Calculated properties

We ran r2SCAN+rVV10 on a nanosheet of BiSbTe₃ [C2/m] (2-layer stack) and found that its computed band-gap energy is 0.6 eV. We ran PBE on the (100) face of ordered In₀.₆Ga₀.₄P₀.₆As₀.₄ [Imm2] (film thickness 4.1 Å) and found that its computed band-gap energy is 1.2 eV. Experimentally, LaAlGe (I41md) has a band gap of 0 eV (a metal, no gap). We ran LDA on LaAlGe [I41md] and found that its computed band-gap energy is 0.0 eV. In the lab, Hf0.5Ti0.5O2 (orthorhombic, Pbcn) shows an optical gap of 3.42 eV (film, annealed, indirect allowed transition, XPS Hf:Ti 0.38:0.62, optical absorption). When the (100) face of ordered Hf₀.₅Ti₀.₅O₂ [Pmn2₁] (film thickness 5.9 Å) is calculated with PBEsol, the computed band-gap energy is 4.1 eV. Experiment gives bulk CSi (α, P63mc) a band gap of 3.02 eV (indirect). When a nanosheet of CSi [P-6m2] (1L) is calculated with HSE06@PBE, the computed band-gap energy is 3.4 eV. Measurements on S2Sn (P-3m1) find a band gap of 2.27 eV (monolayer). We ran HSE06@PBE on a nanosheet of 2H-S₂Sn [P-3m1] (4-layer stack) and found that its computed band-gap energy is 2.2 eV. When the (11-20) face of N₂SiZn [R3m] (film thickness 9.2 Å) is calculated with PBE, the computed band-gap energy is 1.2 eV. When a slab cut parallel to the (001) plane of H₂Sr (thickness t ≈ 14 Å) is calculated with HSE06, the computed band-gap energy is 3.8 eV.